Calculated properties

Al4Cu (Immm), (0 1 0)-oriented surface, 7.7 Å film by PBEsol => calculated energy band gap 0.00 eV
MnCo3 (Pmmm), (110) surface, 4.0 Å film by vdW-DF => calculated energy band gap 0.00 eV
Ni2Pd (C2/c), (0 0 1)-oriented surface, 10.5 Å film by vdW-DF => calculated energy band gap 0.00 eV
ordered Cd0.2Mg0.1Zn0.7Te (Pm) by HSE06@PBE => calculated energy band gap 1.84 eV
PbAlZr4 (P-6m2) by PBE => calculated energy band gap 0.00 eV
ScAlMgO4 (R3m) by HSE06 => calculated energy band gap 6.11 eV
wurtzite GaP (P63mc), (10-10)-oriented surface, 10.1 Å film by HSE06@PBE => calculated energy band gap 2.17 eV [experiment: GaP (P63mc): band gap = 2.19 eV (nanostructure, film, 10 K, photoluminescence excitation)]
wurtzite MgSe (P63mc), (10-10) surface, 7.3 Å film by HSE06@PBE => calculated energy band gap 3.70 eV [experiment: bulk MgSe (zinc blende, F-43m): band gap = 4.05 eV (300 K)]
ordered WSe1.5Te0.5, two-dimensional crystal by HSE06@PBE => calculated energy band gap 1.85 eV
PtCs2C2 (P-3m1), (11-20)-oriented surface, 11.5 Å film by LDA => calculated energy band gap 0.83 eV
H4FeMnO4 (P2/m), two-dimensional crystal, 1 layer by PW91 (remark: not the ground state) => calculated energy band gap 0.30 eV
CrCaO4 (I41/amd) by TPSS => calculated energy band gap 2.24 eV
TiHf2SrBa2O9 (Cmmm) by PBEsol => calculated energy band gap 2.55 eV
antifluorite Li2O, (1 1 0)-oriented surface, 8.2 Å film by HSE06@PBE => calculated energy band gap 4.78 eV [experiment: bulk Li2O (Fm-3m): band gap = 8.0 eV]
rock-salt PbSe (Fm-3m) by r2SCAN => calculated energy band gap 0.54 eV [experiment: band gap = 0.27 eV (approximate)]
SnGeSi4 (Cm) by HSE06 => calculated energy band gap 0.90 eV